Computed values

We ran PET-MAD-S 1.6 (machine-learned potential) on HfTi2N3 in P-3m1 and found that its bulk modulus B_0 is 245 GPa.
We ran DFT-LDA on the tetragonal tungsten disilicide(110) surface (9.0-Å-thick slab) and found that its calculated bandgap is 0.00 eV. Experimentally, WSi2 (hexagonal, P6222) has a band gap of 0.4 eV (film, from temperature dependence of resistivity, resistivity versus temperature).
We ran revPBE on a lead dopant on a titanium site (Pb_Ti) in a sheet of titanium tribromide (TiBr3) (substitution level 1/8) and found that its vacuum work function is 4.79 eV.
We ran GGA-PBE on Sn4Ge3 in C2/m and found that its electronic density of states near the Fermi level (within about 0.2 eV) is 0.474 states/eV per atom.
We ran GGA-PBEsol on the HfZrCN(11-20) surface in R3m (4.9-Å-thick slab) and found that its electronic density of states near the Fermi level (within about 0.2 eV) is 0.381 states/eV per atom.
When the titanium dioxide-II(100) surface (9.2-Å-thick slab) is calculated with GGA-PBE, the electron affinity (EA) is 5.39 eV. Measurements on TiO2 (phase not stated) find an electron affinity of 4.1 eV (from conduction band minimum versus vacuum).
When a (0001)-oriented surface of cobalt(II) titanate (CoTiO3) in R-3 (9.2-Å-thick slab) is calculated with SevenNet-0 (machine-learned potential), the surface formation energy is 0.61 J m⁻².
When a sheet of germanium telluride (GeTe) is calculated with GGA-PBE, the electron affinity (EA) is 3.37 eV.
We ran GGA-PBEsol on a (010)-oriented surface of tantala (Ta2O5) in Pmmn (6.5-Å-thick slab) and found that its surface formation energy is 0.80 J m⁻².
We ran WC on SrBiSbO6 in P312 and found that its electron effective mass is 0.40 m0.
When MgPb4SnSe4S2 in P2/m is calculated with DFT-LDA, the cell volume per atom is 25.7 Å³/atom.
We ran PBEsol+D3 on a sheet of Ga2TeSe in R3m (N = 2 layers) (remark: doubtful) and found that its electron affinity (EA) is 3.86 eV.
We ran PBE+D3(BJ) on NbWO4 in P-6m2 (remark: doubtful) and found that its electronic density of states near the Fermi level (within about 0.4 eV) is 0.330 states/eV per atom.
When the MoFe(010) surface in Cmme (4.2-Å-thick slab) is calculated with EAM (force field), the surface formation energy is 1.77 J m⁻².
We ran GGA-PBE on InAl2P3 in P3m1 and found that its cell volume per atom is 22.6 Å³/atom.
We ran HSE on the (001) surface of LiGaO2 in I41/amd (8.5 Å film) and found that its ionization potential is 6.73 eV.
We ran PBE+D3(BJ) on a sheet of VAsBr in P3m1 (N = 2 layers) and found that its electronic density of states near the Fermi level (within about 0.2 eV) is 0.815 states/eV per atom, its spin polarization around the Fermi energy is 13.90 % and its largest local magnetic moment (spin contribution) is 0.657 μ_B.
When a neutral tungsten-on-selenium antisite (W_Se) in WSeTe in P-6m2 (24-site supercell, all Δμ = 0 relative to the elemental phases) is calculated with rev-vdW-DF2, the ΔE_f is 5.63 eV.
When a neutral lutetium monovacancy (V_Lu) in SrLuCuS3 in Cmcm (36-site supercell, all Δμ = 0 relative to the elemental phases) is calculated with PET-OMat-S+D3(BJ) (machine-learned potential), the ΔE_f is 7.71 eV.
We ran MACE-MPA-0 (machine-learned potential) on Mg2AlInP2O10 in P21 and found that its cell volume per atom is 13.7 Å³/atom.
We ran r²SCAN on a tin dopant on an indium site (Sn_In) in InAlPSb in P3m1 (substitution level 1/9) (remark: doubtful) and found that its electronic density of states near the Fermi level (within about 0.4 eV) is 0.135 states/eV per atom.
We ran HSE06@PBE on the MgZnO2(100) surface in Pmn21 (9.8-Å-thick slab) and found that its electron affinity (EA) is 3.33 eV.
We ran HSE on InGaS3 in R3c (remark: doubtful: the step to a band edge, which was taken from another method's bands, may not hold here) and found that its calculated E_g (direct) is 1.246 eV. In experiments on InGaS3 (P61), the band gap is 2.73 eV (imaging spectroscopic ellipsometry).
When the WZ indium phosphide(10-10) surface (14.5-Å-thick slab) is calculated with HSE06@PBE, the electron affinity (EA) is 4.07 eV. Experimentally, InP (zincblende, F-43m) has an electron affinity of 4.38 eV.